Calculated properties

When Zr3Co2Cu [P4/mmm] is calculated with PBEsol, the V/N is 16 Å^3/atom.

We ran PET-MAD-S 1.6 (machine-learned potential) on BaCd2N2 [P-3m1] and found that its V/N is 18 Å^3/atom.

When BaZrO3 [Imma] is calculated with vdW-DF-cx, the V/N is 15 Å^3/atom. Experimentally, BaZrO3 (Pm-3m) has a volume of 14.73 Å³/atom (diffraction).

We ran PBEsol on MgCoZn12 [C2/m] and found that its V/N is 14 Å^3/atom.

When Ag2SiSe3 [Cmc21] is calculated with SevenNet-l3i5 (machine-learned potential), the V/N is 25 Å^3/atom.

We ran r2SCAN on HfZr2Cr2N5 [C2/m] and found that its V/N is 11 Å^3/atom.

When CsRbNa4As2 [Pmm2] is calculated with SevenNet-0 (machine-learned potential) (remark: doubtful: it relaxed to a cell whose proportions differ from the given one's by over 8%), the V/N is 35 Å^3/atom.

When Rh4Al [I4/m] is calculated with PET-OMAD-S (machine-learned potential), the V/N is 13 Å^3/atom.

When Co3AlSi5 [C2/c] is calculated with PBEsol, the V/N is 13 Å^3/atom.

When ThAsS [P4/nmm] is calculated with r²SCAN+D4, the V/N is 22 Å^3/atom.

We ran r2SCAN on ordered Zr2.5Ti0.5Sn [Pm] and found that its V/N is 22 Å^3/atom.

We ran PBEsol on NaSi3Ge3 [Cmc21] and found that its V/N is 20 Å^3/atom.

When MgZr3N4 [I4/mmm] is calculated with PBEsol, the V/N is 11 Å^3/atom.

We ran HSE06 on MgCu2I4 [I-42m] and found that its V/N is 34 Å^3/atom.

When Ba3FeTaNbO9 [P3m1] is calculated with SevenNet-l3i5 (machine-learned potential), the V/N is 14 Å^3/atom.

We ran EAM (force field) on Zr2Pd2Au [Cmcm] and found that its V/N is 19 Å^3/atom.

We ran r2SCAN on ordered In2Te0.5S0.5 [C2/m] and found that its V/N is 28 Å^3/atom.

When Cs2Pt2NiSe4 [Fmmm] is calculated with PET-OMat-S (machine-learned potential), the V/N is 31 Å^3/atom.

When Rb2InBr5 [P4/mmm] is calculated with B3LYP, the V/N is 43 Å^3/atom.

We ran HSE06 on Ba3Pb2Nb4O15 [P3m1] and found that its V/N is 14 Å^3/atom.

When Cs2KRbMg2Cd2Sb4 [Fmm2] is calculated with PBEsol+D3(BJ), the V/N is 32 Å^3/atom.

We ran PET-OMat-S (machine-learned potential) on PtInGa [F-43m] and found that its V/N is 21 Å^3/atom.

We ran LDA on Ca2Al3Se6 [C2/m] and found that its V/N is 22 Å^3/atom.

We ran PBEsol on RuSnSe [P21/c] and found that its V/N is 20 Å^3/atom.

We ran r²SCAN+SOC on Cs2PbF6 [P-3m1] and found that its V/N is 20 Å^3/atom.

When Ta2MoGa2 [P4/mbm] is calculated with r2SCAN, the V/N is 16 Å^3/atom.

We ran r2SCAN on Li3AlGa2O6 [Cm] and found that its V/N is 10 Å^3/atom.

When K2FeRuS6 [R3m] is calculated with r²SCAN-L, the V/N is 22 Å^3/atom.

When InBiTe2 [R3m] is calculated with HSE06, the V/N is 35 Å^3/atom.

When Y2Pt6Al [C2/m] is calculated with r2SCAN, the V/N is 18 Å^3/atom.

When Rb2GeClBr3 [Immm] is calculated with HSE06, the V/N is 36 Å^3/atom.

When Co3RhPt2Al8 [Cm] is calculated with r2SCAN, the V/N is 14 Å^3/atom.